Calculations on Nb2W2S5Se3 (space group No. 156) with PBE+D3(BJ) yield an a of 3.269 Å and a lattice constant c of 24.58 Å.

Calculations on Mg2CdHgTe4 (space group Cm) with PBE yield an a of 15.42 Å, a unit-cell edge length b of 4.662 Å, a lattice constant c of 8.021 Å, a volumetric mass density of 5.103 g/cc, a mean nearest-neighbor separation of 2.830 Å and a lattice angle β of the conventional cell of 100.2 °.

With PBEsol, we obtain for Sb substituting for Si (site 2 of 2) in 4H-SiC (space group P63mc) (1 in 16) an a of 3.117 Å, a lattice constant c of 10.17 Å, an average distance from the impurity site to the 4 nearest atoms of 2.060 Å and a volume change per atom of 2.808 %.

Calculations on TaNbO5 (space group P2/m) with PBE yield an a of 5.756 Å, a unit-cell edge length b of 3.601 Å, a lattice constant c of 12.06 Å and a lattice angle β of the conventional cell of 90.03 °.

Calculations on the point defect Na_K in Rb2KAlF6 (space group No. 225) (1 in every 4 substituted) with PBEsol yield an a of 8.575 Å, an average distance from the impurity site to the 6 nearest atoms of 2.418 Å and a volume change per atom of -2.752 %.

As measured, BiI (C2/m) has a = 14.353, b = 4.423, c = 10.476 Å (beta, monoclinic base-centred, single crystal, 296 K, single-crystal X-ray diffraction, on the paper's own axes). Calculations on beta-BiI (space group C2/m) with r²SCAN+D3(BJ) yield an a of 14.91 Å, a unit-cell edge length b of 4.368 Å and a lattice constant c of 10.69 Å.

With PBE, we obtain for a nanosheet of BiSb3Se4Te2 an a of 4.167 Å, a unit-cell edge length b of 7.249 Å, a mean nearest-neighbor separation of 2.848 Å, a vertical height h between the lowest and highest atoms of 7.252 Å and a mean nearest-neighbour (NN) distance of selenium for a coordination number of 3 of 2.846 Å.

Calculations on InAl2PAs2 (space group Imm2) with PBE yield an a of 4.089 Å, a unit-cell edge length b of 4.108 Å and a lattice constant c of 17.43 Å.